MgZn2O3 [#156] by GGA-PBEsol → elastic tensor component C13 101.0 GPa, elastic tensor component C33 186.8 GPa, elastic tensor component C44 40.04 GPa, Voigt-Reuss-Hill Poisson ratio ν_VRH 0.359, longitudinal sound velocity vl (polycrystalline) 6.347 km/s, transverse elastic wave velocity in the polycrystal 2.976 km/s
Ge3Br2I4 [P-3m1] by optB88-vdW → softest optical mode frequency at q = 0 (negative if unstable) -26.95 cm⁻¹
KAu3S2 [#12], +0.75% uniaxial strain parallel to [001] by r²SCAN → me* 0.38 m0
WMo3S5Se3 [#8], +1.6% (100) biaxial strain by MACE-MPA-0+D3(BJ) (machine-learned potential) → cell volume per atom 19 Å³/atom
beta-HScO2 by GGA-PBEsol → ρ 3.482 g cm⁻³, average nearest-neighbor distance ⟨dNN⟩ 1.420 Å, unit cell dimension a 3.183 Å, cell length b 4.558 Å, cell length c 5.126 Å, avg. NN distance at the Sc site (6 neighbors) 2.127 Å; vs experimental value: HScO2 (orthorhombic, Cmcm): density = 3020 kg/m³
Ga2SeS [#160], under an applied pressure of 4.5 GPa by PBE+D3(BJ) → unit cell dimension a 3.614 Å, cell length c 22.14 Å, ρ 4.982 g cm⁻³, average nearest-neighbor distance ⟨dNN⟩ 2.381 Å, shortest Ga nearest-neighbour distance 2.346 Å, maximum first-shell Ga–neighbour separation r_max 2.425 Å
CdHgSSe [R3m], -3% biaxial strain in the (0001) plane by vdW-DF-cx → strain energy 12.33 meV atom⁻¹, mean in-plane normal stress in the tension-positive convention -2.394 GPa
hexagonal zinc telluride [#186] by HSE06@PBE → calculated energy gap 1.9 eV; vs experimental value: ZnTe (P63mc): band gap = 2.3 eV (nanostructure, micro-photoluminescence of single nanowires at room temperature)
NiCuAl2 [#123] by GGA-PBE → density of states within about 0.2 eV of the Fermi energy 0.235 states/eV per atom, isotropic shear modulus μ (Hill approximation) 62.41 GPa, Young's modulus (Voigt–Reuss–Hill average) 162.8 GPa, elastic tensor component C11 178.6 GPa, elastic tensor component C12 120.1 GPa, elastic tensor component C13 119.8 GPa
CrFe3O6 [#146], -1% (0001) biaxial strain by GGA-PBEsol → highest spin moment of any atom 3.600 μ_B
rock-salt titanium nitride, -1.5% (001) biaxial strain by AM05 → softest optical mode frequency at q = 0 (negative if unstable) 517.6 cm⁻¹
InScO3 [P63/mmc] by PET-OMat-S (machine-learned potential) → cell volume per atom 13 Å³/atom